compound, space group, case, theory, remark, result, observed
SnSi3O8, P2/m, -, GGA-PBEsol, -, calculated widest gap near the Fermi level 2.444 eV; calculated gap between filled and empty levels 2.444 eV, -
CsHSO4, P21/c, "P substituting for O (site 3 of 4), 1 in 16", mBJ, doubtful, calculated widest gap near the Fermi level 3.626 eV, -
lithium hexafluoroferrate(III), P-31m, "oxygen on the fluorine site, dopant: O, 5.56%", LDA, doubtful, calculated widest gap near the Fermi level 0.553 eV; calculated gap between filled and empty levels 0.075 eV, -
W4S5Se3, Pm, -, GFN1-xTB (tight binding), -, calculated widest gap near the Fermi level 1.462 eV; calculated gap between filled and empty levels 1.462 eV, -
defect chalcopyrite Al2CdTe4, I-4, "mercury on the cadmium site, sublattice concentration 1/5", PBE+D3(BJ), -, calculated widest gap near the Fermi level 1.664 eV; calculated gap between filled and empty levels 1.664 eV, -
Al2PAs, P-4m2, "neutral oxygen interstitial defect, 32-atom supercell", HSE06@PBE, -, calculated widest gap near the Fermi level 2.084 eV; calculated gap between filled and empty levels 2.084 eV, -
rutile-type calcium dibromide, P4_2/mnm, "neutral vacancy on the bromine sublattice, 24-atom supercell", GGA-PBEsol, -, calculated widest gap near the Fermi level 3.047 eV; calculated gap between filled and empty levels 0.494 eV, -
wurtzite aluminium arsenide, P6_3mc, -, LDA, -, calculated widest gap near the Fermi level 1.659 eV; calculated gap between filled and empty levels 1.659 eV, AlAs (phase not stated): band gap = 2.2 eV (at 0 or 4 K)
NbTaO5, Pm, -, r²SCAN, -, calculated widest gap near the Fermi level 2.129 eV; calculated gap between filled and empty levels 2.129 eV, -
GaAl3O6, Cm, "neutral vacancy on the aluminum sublattice (site 2 of 3), 30-atom supercell", HSE06@PBE, -, calculated widest gap near the Fermi level 3.613 eV; calculated gap between filled and empty levels 0.896 eV; net spin moment of the cell 3 μB; largest spin moment on one atom 0.436 μB, "GaAl3O6 (alloy, R-3c): band gap = 7.88 eV (film, XPS energy-loss onset)"
yttrium sesquiselenide, -, "neutral vacancy on the selenium sublattice (6-fold site) in a sheet, 35-atom supercell", HSE06@PBE, -, calculated widest gap near the Fermi level 1.714 eV; calculated gap between filled and empty levels 1.316 eV, -
MgCdGa4O8, F-43m, "Sn substituting for Ga, 12.5% Sn", LDA, -, calculated widest gap near the Fermi level 1.601 eV; calculated gap between filled and empty levels 0.000 eV, -
W2S3Se, P3m1, "vanadium on the tungsten site (next to 6 S), +1% biaxial strain in the (0001) plane, 1/8 doping", LDA, -, calculated widest gap near the Fermi level 0.605 eV; calculated gap between filled and empty levels 0.000 eV, -
Al2GaInN4, Pm, -, LDA+U, -, calculated widest gap near the Fermi level 1.853 eV; calculated gap between filled and empty levels 1.853 eV, -
Mo3WS4Se4, P3m1, "arsenic on the sulfur site (site 2 of 4), dopant: As, 25%", LDA, -, calculated widest gap near the Fermi level 0.234 eV; calculated gap between filled and empty levels 0.000 eV, -
W3MoSe4Te4, P3m1, "P substituting for Se (site 3 of 4), 1 in 12", PBE+D3(BJ), -, calculated widest gap near the Fermi level 0.217 eV; calculated gap between filled and empty levels 0.000 eV, -
Zn5MgSe3Te3, P3m1, -, HSE06@PBE, -, calculated widest gap near the Fermi level 1.477 eV; calculated gap between filled and empty levels 1.477 eV, -
GaInSc2N4, P2/m, -, GGA-PBEsol, -, calculated widest gap near the Fermi level 1.547 eV; calculated gap between filled and empty levels 1.547 eV, -
HfSiO4, Cmmm, "P substituting for O (next to 1 Si), 12.5% P", HSE06+D3(BJ)-ATM, doubtful, calculated widest gap near the Fermi level 0.755 eV, undoped HfSiO4 (amorphous): band gap = 6.0 eV
CaFeP2O7, P-1, "neutral O vacancy (site 7 of 7), 44-atom cell", r²SCAN, doubtful, calculated widest gap near the Fermi level 0.592 eV, -
C, -, "F substituting for C in a sheet, 1 in 32", PW91, -, calculated widest gap near the Fermi level 0.244 eV; calculated gap between filled and empty levels 0.000 eV, -
MgZn2O3, Cm, -, HSE06@PBE, -, calculated widest gap near the Fermi level 3.254 eV; calculated gap between filled and empty levels 3.254 eV, "MgZn2O3 (alloy, P63mc): band gap = 3.99 eV (film, optical transmission)"
Ga2In2Se3Te, R3m, "neutral tellurium-on-selenium antisite (site 3 of 3), 32-atom supercell", r2SCAN+rVV10, -, calculated widest gap near the Fermi level 0.441 eV; calculated gap between filled and empty levels 0.441 eV, -
Zn2Cd3MgS6, P3m1, "indium on the zinc site (site 2 of 2), sublattice concentration 1/6", PBEsol0, -, calculated widest gap near the Fermi level 1.583 eV; calculated gap between filled and empty levels 0.000 eV, -